How well do first-principles methods describe Na4Al3Ge3O12I (P-43n)?

Volume. Calculations give 16.59 Å³/atom with a learned potential, on a structure that the potential relaxed and DFT didn't, by a learned potential, on a structure that it relaxed and DFT didn't. Measurements give 16.79 Å³/atom (diffraction).